DFT results

SevenNet-0 (machine-learned potential) run on RbAu3S2 (P-3m1) finished: elastic constant C44 = 2.56 GPa, Poisson's ratio νH in the Hill approximation = 0.401, aggregate compressional wave velocity VP = 1.293 km s⁻¹, speed of sound (shear waves, polycrystal) = 0.526 km s⁻¹, Debye temperature ΘD from the average sound velocity = 56.54 K
PET-OMat-S (machine-learned potential) run on Cs3Ag3P2 (R-3m) finished: elastic constant C44 = 4.79 GPa, Poisson's ratio νH in the Hill approximation = 0.394, aggregate compressional wave velocity VP = 2.168 km s⁻¹, speed of sound (shear waves, polycrystal) = 0.906 km s⁻¹, Debye temperature ΘD from the average sound velocity = 94.64 K
PET-OMat-S (machine-learned potential) run on IrRh5Ni3 (P31m) finished: elastic constant C44 = 112.7 GPa, Poisson's ratio νH in the Hill approximation = 0.270, aggregate compressional wave velocity VP = 5.697 km s⁻¹, speed of sound (shear waves, polycrystal) = 3.197 km s⁻¹, Debye temperature ΘD from the average sound velocity = 448.5 K
MACE-MPA-0 (machine-learned potential) run on Pt4Rh6LiAu (I4/mmm) finished: elastic constant C44 = 104.5 GPa, Poisson's ratio νH in the Hill approximation = 0.305, aggregate compressional wave velocity VP = 4.496 km s⁻¹, speed of sound (shear waves, polycrystal) = 2.382 km s⁻¹, Debye temperature ΘD from the average sound velocity = 322.1 K
DFT (PBEsol) run on ZrAuAl (F-43m) finished: elastic constant C44 = 65.67 GPa, Poisson's ratio νH in the Hill approximation = 0.305, aggregate compressional wave velocity VP = 4.898 km s⁻¹, speed of sound (shear waves, polycrystal) = 2.594 km s⁻¹, Debye temperature ΘD from the average sound velocity = 316.1 K
MACE-MPA-0 (machine-learned potential) run on CaLa2SnO6 (R3) finished: elastic constant C44 = 51.60 GPa, Poisson's ratio νH in the Hill approximation = 0.279, aggregate compressional wave velocity VP = 5.342 km s⁻¹, speed of sound (shear waves, polycrystal) = 2.960 km s⁻¹, Debye temperature ΘD from the average sound velocity = 396.1 K
PET-OMat-S (machine-learned potential) run on WRu2Cu (Fm-3m) finished: elastic constant C44 = 133.2 GPa, Poisson's ratio νH in the Hill approximation = 0.365
PET-MAD-S 1.6 (machine-learned potential) run on CsScSeTe (R3m) finished: elastic constant C44 = 16.73 GPa, Poisson's ratio νH in the Hill approximation = 0.272, aggregate compressional wave velocity VP = 3.504 km s⁻¹, speed of sound (shear waves, polycrystal) = 1.962 km s⁻¹, Debye temperature ΘD from the average sound velocity = 203.6 K
PET-MAD-S 1.6+D3(BJ) (machine-learned potential) run on Cu2TeCl6 (R-3) finished: elastic constant C44 = 5.78 GPa, Poisson's ratio νH in the Hill approximation = 0.284
PET-OMAD-S (machine-learned potential) run on silver gallium telluride (AgGaTe2) (P-4m2) finished: elastic constant C44 = 24.36 GPa, Poisson's ratio νH in the Hill approximation = 0.336, aggregate compressional wave velocity VP = 3.426 km s⁻¹, speed of sound (shear waves, polycrystal) = 1.704 km s⁻¹, Debye temperature ΘD from the average sound velocity = 183.0 K [observed: AgGaTe2 (I-42d): longitudinal speed of sound = 2.99 km/s; AgGaTe2 (chalcopyrite, I-42d): Debye temperature = 212 K]
DFT (PBEsol) run on ScPdZnSn (F-43m) finished: elastic constant C44 = 49.97 GPa, free-carrier plasma energy averaged over all directions = 5.396 eV, directionally averaged resistivity–mean free path product = 11.83 10⁻¹⁶ Ω m², Poisson's ratio νH in the Hill approximation = 0.412
DFT (r2SCAN) run on Ba2SrRuO6 (R-3) (remark: not the ground state) finished: elastic constant C44 = -8.16 GPa, largest single-site spin moment (m_max) = 1.222 μ_B